Simulation summary

Task: estimate the DFT-HSE06 result for AgMg4Sc4Zn (Cmmm, No. 65).
Answer: theoretical E_gap 0.00 eV

Task: estimate the DFT-HSE06 result for Au4MnTi (C2/m, No. 12).
Answer: net spin moment 0.79 μB per atom

Q: What does r²SCAN+D3(BJ) give for Ga2GeSe (I-42d, No. 122)?
A: The average volume per atom is 23.4 Å3/atom.

Q: What does DFT-PBEsol give for ordered GaP0.5As0.5 (P3m1, No. 156) (remark: without LO-TO splitting)?
A: The top zone-centre optical mode is 372 cm⁻¹.

Q: What does DFT-PBEsol give for ordered Sn0.5Ge0.5Se2 (P-42c, No. 112)?
A: The θD from elastic constants is 146.4 K.

In the lab, unstrained Bi (rhombohedral, R-3m) shows a highest zone-centre phonon of 100 cm⁻¹ (inelastic neutron scattering).
Q: What does PET-OMat-S (machine-learned potential) give for rhombohedral bismuth (R-3m, No. 166) (under uniaxial strain of -1.5% in the [1-100] direction) (remark: without LO-TO splitting)?
A: The top zone-centre optical mode is 96 cm⁻¹.

Task: estimate the DFT-HSE06 result for C3Cd2 (C2/m, No. 12).
Answer: theoretical lowest direct bandgap 0.915 eV

When ZrO2 (P21/c) at ambient pressure is measured, the volume is 11.88 Å³/atom (diffraction).
Task: estimate the DFT-PBEsol result for rutile-type ZrO2 (P42/mnm) (at 6 GPa).
Answer: average volume per atom 12.4 Å3/atom

Task: estimate the WC result for Br6Ca2Sr (P-62m, No. 189).
Answer: average volume per atom 27.3 Å3/atom

Task: estimate the SCAN result for SrPdZnAl2 (I4mm) (remark: doubtful: it includes the strain energy of another functional's geometry).
Answer: heat of formation -0.61 eV per atom

Task: estimate the DFT-r2SCAN result for PtAu2Al (I-4m2) (remark: doubtful: the cell is unstable against strain in DFT).
Answer: c11 127.3 GPa, c12 268.8 GPa, c13 158.3 GPa, c33 230.4 GPa and c44 31.89 GPa

Q: What does DFT-r2SCAN give for C5Si2VW2 (P3m1, No. 156)?
A: The average volume per atom is 11.5 Å3/atom.

Q: What does DFT-r2SCAN give for AlN2RuTa2 (P4/nmm, No. 129)?
A: The density of states within about 0.4 eV of the Fermi energy is 0.417 states/eV per atom.

Task: estimate the DFT-HSE06 result for YSc2InN4 (Pmmm).
Answer: average volume per atom 12.5 Å3/atom

Q: What does MACE-MPA-0 (machine-learned potential) give for AuCsO (Cmcm, No. 63) (remark: doubtful: it relaxed to a cell whose proportions differ from the given one's by over 8%; without LO-TO splitting)?
A: The top zone-centre optical mode is 541 cm⁻¹.

Task: estimate the DFT-r2SCAN result for Mo2W (P-1, No. 2) (+3% biaxial strain in (010), no Poisson relaxation) (remark: without LO-TO splitting).
Answer: top zone-centre optical mode 236 cm⁻¹

Task: estimate the mBEEF result for Fe4Pt5 (I4/mmm, No. 139).
Answer: net spin moment 1.59 μB per atom

Task: estimate the MACE-MPA-0 (machine-learned potential) result for Ga2MgSe2Te2 (C2, No. 5) (ε_biax = +2% in the (100) plane).
Answer: average volume per atom 30.4 Å3/atom

Task: estimate the DFT-PBEsol result for Cu2In2SSeTe2 (C2, No. 5) (remark: doubtful: the gap is so narrow that the bands may be crossed or inverted).
Answer: theoretical lowest direct bandgap 0.056 eV

Q: What does DFT-PBEsol give for KLiRbSb (F-43m, No. 216)?
A: The average volume per atom is 35.7 Å3/atom.

Task: estimate the HSE12s result for AgNi2PdSn2 (Cmmm, No. 65).
Answer: density of states within about 0.4 eV of the Fermi energy 0.306 states/eV per atom

Q: What does r²SCAN+D3(BJ) give for Al2HgInZn2 (P4mm, No. 99)?
A: The average volume per atom is 18.4 Å3/atom.

Task: estimate the DFT-PBEsol result for Mg2N2Ni (C2/m, No. 12) (ε_biax = -1.5% in the (001) plane).
Answer: average volume per atom 11.5 Å3/atom

Q: What does DFT-PBEsol give for Al2GaSb3 (P31m, No. 157)?
A: The heat of formation is -0.11 eV per atom.

Q: What does DFT-r2SCAN give for Hf2PdSi2 (Immm, No. 71)?
A: The heat of formation is -0.89 eV per atom.

Q: What does BEEF-vdW give for C3GePb3Sn (Amm2, No. 38)?
A: The heat of formation is 1.19 eV per atom.

Q: What does DFT (LDA) give for Cl4SSe3Y4 (Fmm2, No. 42)?
A: The electron effective mass m* is 0.68 m0.

Q: What does r²SCAN+rVV10 give for Pt2Se7TeZr2 (P3m1, No. 156)?
A: The lattice parameter a is 3.791 angstrom, the unit-cell parameter c is 23.21 angstrom, the crystallographic density Dx is 7.201 g/cc and the nearest-neighbor distance averaged over all atoms is 2.623 angstrom.

Task: estimate the DFT-r2SCAN result for ZrNiCu (I4mm).
Answer: heat of formation -0.28 eV per atom

Task: estimate the HISS result for La3ZrO (Pm-3m).
Answer: theoretical E_gap 0.00 eV

Task: estimate the HSE06+D3(BJ) result for Te2O3F2 (P-1) (+2% biaxial strain in the (001) plane).
Answer: theoretical lowest direct bandgap 4.916 eV, ΔE vs. the undeformed cell 2.401 meV atom⁻¹ and mean in-plane stress (negative in compression) 1.257 GPa

Task: estimate the DFT-PBEsol result for ordered Cd0.5Hg0.5S (P3m1, No. 156).
Answer: lattice parameter a 4.150 angstrom, unit-cell parameter c 6.751 angstrom, crystallographic density Dx 6.220 g/cc, nearest-neighbor distance averaged over all atoms 2.534 angstrom, minimum first-shell coordination distance d_min of S 2.528 angstrom and distance from S to its farthest first-shell neighbor 2.552 angstrom